C$_6$H$_8$Cl$_2$N$_2$Pd (P2/c), +2% biaxial strain in the (010) plane; BEEF-vdW; hole eff. mass (directional harmonic avg.): 1.273 m₀
YLuCr$_2$O$_8$ (I-4m2), spins alternating (001) planes; DFT-PBEsol; density of electronic states g(E) within roughly 0.4 eV on either side of the Fermi level: 0.440 states/eV per atom; maximum atom-resolved spin moment: 0.805 μB; energy referenced to the state obtained from a ferromagnetic (FM) initial guess: 32.24 meV per Cr atom
Nb6Cr2Sn (Imm2); MS2; calculated band-gap energy: 0.0 eV
In$_3$Ga$_4$AlN$_8$ (Pm); B1WC; calculated band-gap energy: 1.8 eV
Ga$_2$Si$_2$O$_7$ (C2/m); TPSS; calculated direct gap E$_g$,dir: 3.760 eV
Hf$_2$RuGe$_2$ (P4/mbm); DFT-r2SCAN; calculated band-gap energy: 0.0 eV
Ba3SrNi2Bi2O12 (P-4m2); DFT-r2SCAN; calculated band-gap energy: 0.0 eV
InGaMgSe$_4$ (R3m); DFT-PBEsol; incompressibility: 45 GPa
Ti$_5$Ir (P4/mmm); DFT-PBEsol (remark: without LO-TO splitting); highest phonon wavenumber at q = 0 (without LO–TO splitting): 314 cm^-1
CoNi (Pm-3m); RPA@PBEsol (remark: doubtful: it includes the strain energy of another functional's geometry); ΔE (vs. P4/nmm phase): 141.8 meV per atom
YGaN$_2$ (P-3m1); SevenNet-l3i5 (machine-learned potential); mean atomic volume: 12 Å^3/atom
GaAl$_4$N$_5$ (Imm2); DFT-r2SCAN; formation energy from the elements: -1.5 eV atom⁻¹
Cd$_3$Mg$_2$Te$_5$ (R3m), +2.4% biaxial strain in the (0001) plane; DFT (LDA); electron effective mass: 0.08 m₀
Mn$_3$CoNi$_4$ (P4/mmm); DFT-PBEsol; lattice parameter a: 2.424 angstrom; unit-cell edge length c: 14.28 angstrom; theoretical density: 9.072 g/cm^3; mean NN distance: 2.424 angstrom; distance from cobalt to the closest atom in its first coordination shell: 2.424 angstrom; longest Co–neighbour distance in the first coordination sphere: 2.470 angstrom
Fe$_3$InSn$_2$ (P6/mmm); DFT-r2SCAN; density of electronic states g(E) within roughly 0.4 eV on either side of the Fermi level: 0.418 states/eV per atom; maximum atom-resolved spin moment: 2.381 μB
Sr$_3$Zn$_4$Si$_2$ (C2/m); SevenNet-0 (machine-learned potential); G$_{VRH}$: 15.42 GPa; Young's modulus E in the Hill approximation: 40.84 GPa; ν$_H$: 0.324; polycrystalline longitudinal sound velocity: 3.716 km s⁻¹; transverse wave speed c$_T$ in a polycrystalline solid: 1.896 km s⁻¹; elastic-constant Debye temperature T$_D$: 216.4 K
Hf$_3$NiP (Cmcm); DFT-HSE06; formation energy from the elements: -0.7 eV atom⁻¹
KAuCdS$_2$ (P2/c); AM05; electron effective mass: 0.42 m₀
bilayer nickelate La-326, +1.2% biaxial strain in the (001) plane; DFT-r2SCAN; mean atomic volume: 14 Å^3/atom [experimental value: unstrained La3Ni2O6 (I4/mmm): volume = 13.83 Å³/atom (298 K, diffraction)]
CdTiO3 (Pnma), -1.6% uniaxial strain along [001]; DFT-HSE06; calculated direct gap E$_g$,dir: 3.715 eV; median optical transition energy: 6.978 eV [experimental value: unstrained CdTiO3 (Pnma): band gap = 2.8 eV (powder, diffuse reflectance)]
elpasolite Cs$_2$KVF$_6$; DFT-PBEsol; density of electronic states g(E) within roughly 0.2 eV on either side of the Fermi level: 0.824 states/eV per atom; spin polarization around the Fermi energy: 100 %
CO2-III (Cmce); HSE06+D3; ΔE (vs. Pa-3 phase): 6.98 meV per atom
Ti$_2$Au$_3$ (Cmcm); DFT-HSE06; formation energy from the elements: -0.5 eV atom⁻¹
CuV$_2$Si$_2$ (P4/mbm); DFT-r2SCAN; formation energy from the elements: -0.3 eV atom⁻¹
half-Heusler VCoSb, spins parallel; DFT-HSE06; maximum atom-resolved spin moment: 2.011 μB
Zn2SeO (P-4m2); PBEsol+U+D4; electron effective mass: 0.09 m₀
In$_3$GaAs$_2$Sb$_2$ (Fmm2), +1.5% biaxial strain in the (001) plane, other dimensions held; DFT (LDA); strain energy E$_s$: 4.813 meV per atom; mean in-plane stress σ$_∥$ (positive = tensile): 1.699 GPa
HNiOF (R3m), spins parallel; DFT-PBEsol; mean atomic volume: 9 Å^3/atom
Sc$_2$Fe$_{17}$ (R-3m), on the lattice of Y2Fe17; DFT-PBEsol; mean NN distance: 2.421 angstrom; avg. NN distance at the Sc site (19 neighbors): 3.010 angstrom
Fe$_3$Pt$_2$PdNi$_6$ (Pmm2); SevenNet-0 (machine-learned potential); lowest zone-centre optic mode frequency (negative when imaginary): 60.26 cm^-1
SrAu$_2$Zn$_2$ (P4/nmm); DFT-HSE06; calculated band-gap energy: 0.0 eV
Rb$_2$MgH$_4$ (I4/mmm); DFT-r2SCAN; calculated band-gap energy: 3.8 eV